At the HSE06 level, MoSi2-type Cr₂Al (uniaxially strained by +2% along [100]) shows a density of states within about 0.2 eV of the Fermi energy of 0.468 states/eV per atom, a Fermi-surface average of v_F of 4.863 10⁵ m/s, an elastic strain energy of 5.494 meV/atom and a uniaxial stress σ (positive in tension) of 6.762 GPa.
At the GGA-PBEsol level, LaBiScAlO6 (R3) shows a θ_D from elastic constants of 490.0 K.
At the GFN1-xTB (tight binding) level, lonsdaleite Ge shows a mean atomic volume of 24.3 Å³ per atom. In experiments on Ge (Fd-3m), the volume is 22.64 Å³/atom (298 K, diffraction).
According to TM, PbTe (P6₃/mmc, #194) (biaxial ε_∥ = +2.4%, (11-20) plane) has a mean atomic volume of 35.0 Å³ per atom. When unstrained PbTe (Fm-3m) is measured, the volume is 33.61 Å³/atom (298 K, diffraction).
At the vdW-DF-cx level, ScNbFe₄ (F-43m, #216) shows a density of states within about 0.2 eV of the Fermi energy of 1.060 states/eV per atom, a spin polarization around the Fermi energy of -19.62 % and a largest local magnetic moment (spin contribution) of 1.599 Bohr magnetons.
At the DSH level, KNaHOCl (Pm, #6) shows a calculated bandgap of 8.38 eV.
According to GGA-PBEsol, Au₂AgCu (Cmmm, #65) has a density ρ of 15.04 g/cm3, a nearest-neighbor distance averaged over all atoms of 2.795 Å, a lattice parameter along the a axis of 5.591 Å, a b lattice parameter of 7.837 Å, a unit-cell parameter c of 2.849 Å and an average of the 12 shortest interatomic distances from the Cu site of 2.805 Å.
According to HSE06+D3, C₃S₂ (Cmce, #64) (at 1 GPa) (remark: without LO-TO splitting) has a maximum zone-center phonon frequency (no LO-TO splitting) of 2236 cm⁻¹.
According to r²SCAN, SrMgAl₂Ge₂ (P-3m1, #164) has a ρ_0λ along c of 54.74 10⁻¹⁶ Ω m².
At the HSE03 level, In₂Al₂N₃As (Pmm2, #25) shows a mean atomic volume of 15.3 Å³ per atom.
According to GGA-PBEsol, Cd₅S₂Se₂Te (Imm2, #44) has a mean atomic volume of 27.8 Å³ per atom.
According to HSE06, Ga₄Al₂AsSb₅ (P3m1, #156) has a calculated bandgap of 0.23 eV.
According to r²SCAN, ScTeH (P-6m2, #187) (remark: doubtful) has an electron effective mass of 0.36 m0.
According to WC, LiScPtSi (F-43m) (+2% biaxial strain in the (001) plane) has an elastic strain energy of 5.904 meV/atom and an average in-plane stress (tensile positive) of 3.272 GPa.
According to HSE06, LaTi₂In₃ (P4/mmm, #123) (remark: doubtful: it includes the strain energy of another functional's geometry) has a ΔE_f of -0.27 eV atom⁻¹.
At the SG4 level, VSb2 (I4/mcm) shows a mean atomic volume of 19.4 Å³ per atom. In the lab, it shows a volume of 20.18 Å³/atom (293 K, diffraction).
At the rVV10 level, vacancy-ordered double perovskite Cs₂ZrBr₆ (Fm-3m, #225) shows a θ_D from elastic constants of 136.8 K.
According to SCAN, Y₆Pd₂LiAg₃ (I4mm, #107) has a density of states within about 0.4 eV of the Fermi energy of 0.664 states/eV per atom.
According to optB88-vdW, HfAuCu₄ (F-43m, #216) (biaxial ε_∥ = +1%, (001) plane) has a density of states within about 0.2 eV of the Fermi energy of 0.506 states/eV per atom.
At the LDA level, Hf₃Te₂ (I4/mmm, #139) (+4.5% [100] uniaxial strain, lateral dimensions fixed) shows a calculated bandgap of 0.00 eV.
At the GGA-PBEsol level, Ba₂CoGa (R3m, #160) (constrained to the Ba₂PtGa lattice) shows a density of states within about 0.2 eV of the Fermi energy of 1.156 states/eV per atom.
At the B3LYP level, H₄NBr phase III (+1.5% [100] uniaxial strain, lateral dimensions fixed) shows a calculated lowest direct band-gap energy E_dir of 5.836 eV.
At the sX-LDA level, BaMg₂Sb₂ (I4/mmm, #139) (constrained to the BaMg₂Bi₂ lattice) shows a calculated bandgap of 0.65 eV.
At the HSE06 level, Mg₂ScCu (I4/mmm, #139) (remark: without LO-TO splitting) shows a maximum zone-center phonon frequency (no LO-TO splitting) of 256 cm⁻¹.